DFT-LDA gives ordered ZrIn0.5Al0.5 (space group P4/mmm) a V/N of 19.4 Å³ per atom.
MACE-MPA-0+D3(BJ) (machine-learned potential) predicts that the calcium lead gallium oxide CaPbGa2O5 (space group Cm) has a V/N of 13.2 Å³ per atom.
Experimentally, LiAlO2 (P41212) has a volume of 10.52 Å³/atom (diffraction). PET-MAD-S 1.6 (machine-learned potential) predicts that layered α-lithium aluminate has a V/N of 8.0 Å³ per atom.
TM gives Zr4CN (space group Cmmm) (biaxially strained by +2% in the (010) plane) a V/N of 17.0 Å³ per atom.
HISS gives the hafnium tantalum nitride HfTaN (space group Cmmm) a V/N of 14.2 Å³ per atom.
MACE-MPA-0 (machine-learned potential) predicts that the Ti-Mo-Cr compound TiMo2Cr (space group P4/mmm) has a V/N of 14.6 Å³ per atom.
r2SCAN+SOC gives the cesium potassium thallium chloride CsK2TlCl4 (space group P2/m) (biaxially strained by +0.8% in the (001) plane) a V/N of 34.6 Å³ per atom.
As measured, Ca3AuN (Pm-3m) has a volume of 22.42 Å³/atom (diffraction). DFT (PBEsol) predicts that Ca3AuN (space group Pm-3m) has a V/N of 21.7 Å³ per atom.
HSE06 hybrid DFT gives the Ag-Sn compound Ag5Sn (space group P-62m) (biaxially strained by -1% in the (0001) plane) a V/N of 18.3 Å³ per atom.
DFT-LDA gives Ir2PdZn4 (space group I4/mmm) a V/N of 14.4 Å³ per atom.
Experimentally, unstrained NbSiAs (P4/nmm) has a volume of 16.04 Å³/atom (diffraction). r2SCAN+rVV10 gives NbSiAs (space group P4/nmm) (biaxially strained by -3% in the (110) plane) a V/N of 15.3 Å³ per atom.
DFT-LDA predicts that the Mg-Lu-Au-Zn compound MgLuAu2Zn2 (space group P-3m1) has a V/N of 17.4 Å³ per atom.
HSE06+D3(BJ) predicts that SnBrI3 (space group P21) (at 4 GPa) (remark: doubtful) has a V/N of 33.1 Å³ per atom.
As measured, CaO (Fm-3m) has a volume of 13.92 Å³/atom (300 K, diffraction). HSE06 hybrid DFT gives CaO (space group P63/mmc) a V/N of 13.8 Å³ per atom.
r2SCAN meta-GGA gives the Mg-Hf-Zr compound Mg3Hf4Zr2 (space group P-1) a V/N of 22.9 Å³ per atom.
DFT (PBEsol) predicts that ordered In0.4Al0.6N (space group R-3m) (-1% [11-20] uniaxial strain) has a V/N of 9.9 Å³ per atom.
DFT (PBEsol) predicts that AuPt2Zn (space group I-4m2) (-1% biaxial strain in the (001) plane) has a V/N of 15.1 Å³ per atom.
PET-OMat-S (machine-learned potential) predicts that Y2TeSeH2 (space group P-6m2) has a V/N of 18.1 Å³ per atom.
In the lab, unstrained BaTe (Fm-3m) shows a volume of 42.62 Å³/atom (diffraction). PET-OMat-S (machine-learned potential) gives B1 barium telluride (biaxially strained by +3% in the (110) plane) a V/N of 46.3 Å³ per atom.
DFT (PBEsol) gives PbRbSbBr2Cl4 (space group C2) a V/N of 36.4 Å³ per atom.
r2SCAN meta-GGA predicts that ordered Mg0.25Zn0.75O (space group Pmmm) has a V/N of 9.7 Å³ per atom.
HSE06 hybrid DFT predicts that YRbSTe (space group R3m) has a V/N of 32.0 Å³ per atom.
In the lab, SnO2 (P42/mnm) shows a volume of 11.92 Å³/atom (diffraction). PET-OMat-S (machine-learned potential) gives tin dioxide (SnO2) (space group Pbca) a V/N of 13.2 Å³ per atom.
r2SCAN meta-GGA predicts that PbSi7C8 (space group P-4m2) has a V/N of 11.2 Å³ per atom.